YScAlN₃ (C2/m), -1.2% [001] uniaxial strain by GGA-PBE => conduction-band effective mass 0.30 m₀
MoSTe, atomically thin sheet, ε_biax = -1% in plane by r2SCAN meta-GGA => E(ε) − E(0) 3.068 meV atom⁻¹, average in-plane stress (tensile positive) -1.415 N/m
ordered K₀.₅Na₀.₅H (P4/mmm) by DFT-LDA => static dielectric constant 56.7
Al₃P₂As (P3m1), -1% [0001] uniaxial strain by GW (G₀W₀@PBE) => computed min. direct gap 3.101 eV
MoRe₆Co (P6̄m2), +1% equibiaxial strain in (112̄0) by GGA-PBEsol => strain along the (112̄0) plane normal -0.843 %
ordered In₀.₂₅Ga₀.₂₅Al₀.₅P (Cm) by GGA-PBEsol => conduction-band effective mass 0.33 m₀
Na₂LaYO₄ (C2/m), -2% [100] uniaxial strain by LDA (VWN) => conduction-band effective mass 0.46 m₀
Ge₃C (R3m) by rev-vdW-DF2 (remark: without LO-TO splitting) => highest optical phonon frequency at Γ 585 cm^-1
NiGaAs (F4̄3m), with the lattice vectors of NiSiAs by DFT-LDA => magnetization M 0.00 μ_B/atom
YScTa₂O₈ (C2) by DFT-LDA => computed band gap Eg 3.71 eV
ordered Ga₀.₇₅Al₀.₂₅N (P4̄3m), +2% biaxial strain parallel to (001), zero out-of-plane strain by PBE0@PBE => computed band gap Eg 3.92 eV; vs experiment: Ga0.75Al0.25N (alloy, P63mc): band gap = 3.95 eV (film, 106 nm, 300 K, spectroscopic ellipsometry)
rutile (titanium dioxide), +1.5% equibiaxial strain in (100) by optB86b-vdW => V/N 10.6 Å3/atom; vs experiment: unstrained TiO2 (P42/mnm): volume = 10.38 Å³/atom (diffraction)
CoCu₄ (P1̄) by GGA-PBEsol => lattice constant a 3.561 Å, cell parameter along the b axis 4.333 Å, unit-cell parameter c 4.339 Å, crystallographic density Dx 9.330 g cm⁻³, average nearest-neighbour interatomic distance 2.495 Å
ordered Ga₀.₅Al₀.₅As (P4̄m2), -3% equibiaxial strain in (001) by r2SCAN+D3(BJ) => E(ε) − E(0) 16.88 meV atom⁻¹, average in-plane stress (tensile positive) -4.120 GPa
ordered YSc₁.₅In₀.₅N₃ (Cm) by MACE-MPA-0+D3(BJ) (machine-learned potential) => V/N 12.5 Å3/atom
GeBi₂Se₂Te₂ (I4̄m2) by optB86b-vdW => V/N 31.1 Å3/atom
CrFe₄B₂Si (I4/mcm) by r2SCAN meta-GGA => computed band gap Eg 0.00 eV
NbWMoS₆ (Cm), -3% equibiaxial strain in (010) by DFT-LDA => computed band gap Eg 0.00 eV
KSrZrNbO₆ (P4/nmm), +1.5% equibiaxial strain in (001) by GGA-PBEsol (remark: doubtful) => hole conductivity effective mass (directional harmonic mean) 1.610 m₀
ordered Hf₀.₅Ti₀.₅VN₂ (P2/m) by GGA-PBEsol => shortest V–neighbor distance in the first coordination shell 2.062 Å, maximum first-shell bond length around vanadium 2.110 Å
ordered Sn₀.₂₅Si₀.₇₅ (P3m1), +0.8% [112̄0] uniaxial strain by DFT-LDA => E(ε) − E(0) 0.381 meV atom⁻¹, σ_uniaxial (tensile > 0) 0.816 GPa
CaAg₄PSb (R3m) by GGA-PBEsol => crystallographic density Dx 7.504 g cm⁻³, average nearest-neighbour interatomic distance 2.717 Å, lattice constant a 4.522 Å, unit-cell parameter c 23.40 Å, average nearest-neighbor distance at the 14-coordinate Ca site 3.309 Å
Pt₃PdGeSi₃ (Pm), +1% equibiaxial strain in (010) by AM05 => V/N 15.1 Å3/atom
B2 TaMo, applied [001]–[110] shear of +1.8% by EAM (force field) => E(ε) − E(0) 1.674 meV atom⁻¹, τ 1.784 GPa
Zr₂Fe₃Ge (P6₃/mmc), ferromagnetic by GGA-PBEsol => magnetization M 0.67 μ_B/atom
CoAs (P63/mmc) by PET-OMat-S (machine-learned potential) => formation energy from the elements -0.26 eV per atom; vs experiment: CoAs (Pnma): formation enthalpy = -40.6 kJ/mol (298.15 K)
Sc₂Al₃B₃N₈ (Pm) by HSE06 hybrid DFT => computed band gap Eg 3.51 eV
In₃AlN₃Sb (Pmm2) by BLYP => formation energy from the elements -0.04 eV per atom
lead metasilicate (Pm3̄m), applied [001]–[110] shear of +6.75% by HSE06 hybrid DFT => computed band gap Eg 2.71 eV
InLiO (P4/mmm) by GGA-PBE => V/N 14.0 Å3/atom
rhombohedral antimony triselenide by PBE+D3 => VRH shear modulus G 22.42 GPa, VRH Young's modulus 54.71 GPa, elastic stiffness constant C11 90.17 GPa, elastic stiffness constant C12 22.89 GPa, elastic stiffness constant C13 18.27 GPa, elastic stiffness constant C33 31.95 GPa
Cd6S5Se (P-4m2) by Stillinger-Weber (force field) => VRH shear modulus G 39.58 GPa, VRH Young's modulus 97.26 GPa, elastic stiffness constant C11 115.1 GPa, elastic stiffness constant C12 26.37 GPa, elastic stiffness constant C13 37.57 GPa, elastic stiffness constant C33 104.1 GPa